Calculated properties

PBEsol gives ScCu₃P₂ [P-3m1] a heat of formation of -0.55 eV atom⁻¹.

PBEsol predicts that PdPtOCl₂ [C2/c] has a heat of formation of -0.38 eV atom⁻¹.

HSE06 predicts that VB₄ [Immm] has a heat of formation of -0.33 eV atom⁻¹.

vdW-DF-cx predicts that MgHg₂F₆ [P-31m] (remark: doubtful: it includes the strain energy of another functional's geometry) has a heat of formation of -2.09 eV atom⁻¹.

MACE-MPA-0 (machine-learned potential) gives NbGe₂O₆ [P-31m] a heat of formation of -2.02 eV atom⁻¹.

r2SCAN+SOC predicts that Hf₃TiRh₄Si₄ [Pm] (remark: doubtful: it includes the strain energy of another functional's geometry) has a heat of formation of -1.09 eV atom⁻¹.

OFR2 predicts that Ti4IrNiAl6 [Imm2] (remark: doubtful: it includes the strain energy of another functional's geometry) has a heat of formation of -0.53 eV atom⁻¹.

r2SCAN gives Co₂RuNi₂Al₅ [P4mm] a heat of formation of -0.63 eV atom⁻¹.

PBEsol predicts that MgHg₄SeTe₄ [Imm2] has a heat of formation of -0.28 eV atom⁻¹.

HSE06 predicts that TlNiInF₆ [P312] (remark: doubtful: it includes the strain energy of another functional's geometry) has a heat of formation of -2.43 eV atom⁻¹.

PET-OMAD-S (machine-learned potential) predicts that Cd₂Hg₂SSe₃ [P3m1] has a heat of formation of -0.39 eV atom⁻¹.

SevenNet-l3i5 (machine-learned potential) predicts that KUF6 [R-3] has a heat of formation of -3.48 eV atom⁻¹. Experimentally, KUF6 (C2/m) has a formation enthalpy of -2715 kJ/mol (298.15 K, solution calorimetry).

r2SCAN predicts that Ga₆AlAsSb₆ [R3m] has a heat of formation of -0.25 eV atom⁻¹.

PET-OMat-S (machine-learned potential) predicts that Mn₂AlIn [P4/mmm] has a heat of formation of 0.07 eV atom⁻¹.

MACE-MPA-0 (machine-learned potential) gives Sr₄Cd₅La [P4/mmm] a heat of formation of -0.33 eV atom⁻¹.

r2SCAN predicts that Sc₅HfLi₄ [P4/mmm] has a heat of formation of 0.19 eV atom⁻¹.

PBEsol predicts that BaCoRh₄P₂ [Immm] has a heat of formation of -0.64 eV atom⁻¹.

SCAN predicts that Na2BeGeSb2 [P3m1] has a heat of formation of -0.22 eV atom⁻¹.

vdW-DF2 gives Mo₂V₂S₃Te₅ [P3m1] a heat of formation of -0.42 eV atom⁻¹.

PBEsol predicts that Ti5Fe4Rh [P4/mmm] has a heat of formation of -0.53 eV atom⁻¹.

HSE06 gives Mn₈N [Fm-3m] (remark: doubtful: it includes the strain energy of another functional's geometry) a heat of formation of 0.77 eV atom⁻¹.

PET-OMat-S (machine-learned potential) predicts that Ag₅PdSn₂ [R3m] has a heat of formation of -0.09 eV atom⁻¹.

PBEsol gives HoMg2 [Fd-3m] a heat of formation of 0.01 eV atom⁻¹.

PBEsol gives Zr3Ir2PdZnIn2 [Amm2] a heat of formation of -0.69 eV atom⁻¹.